{"formula": "ordered Hf0.75Zr0.25O2", "sg": "I-42m", "xc": "DFT (r2SCAN)", "net spin moment [μB/atom]": 0.00}
{"formula": "HfSbTe", "sg": "P4/nmm", "xc": "DFT (r2SCAN)", "net spin moment [μB/atom]": 0.00}
{"formula": "MgGaAlSe4 (magnesium gallium aluminum selenide)", "sg": "I-4", "xc": "r2SCAN+rVV10", "net spin moment [μB/atom]": 0.00}
{"formula": "CaAuTl", "sg": "Pnma", "xc": "DFT (r2SCAN)", "net spin moment [μB/atom]": 0.00}
{"formula": "L10 PtNi", "xc": "DFT (r2SCAN)", "net spin moment [μB/atom]": 0.65, "observed": "Ni0.5Pt0.5 (alloy, Fm-3m): saturation moment per atom = 0.22 μB (average moment per atom)"}
{"formula": "Zr2N (zirconium nitride)", "sg": "P42/mnm", "xc": "DFT (r2SCAN)", "net spin moment [μB/atom]": 0.00}
{"formula": "LiBC4N4", "sg": "P-43m", "xc": "DFT (r2SCAN)", "net spin moment [μB/atom]": 0.00}
{"formula": "C15b Ni5Hf", "xc": "DFT (r2SCAN)", "net spin moment [μB/atom]": 0.25}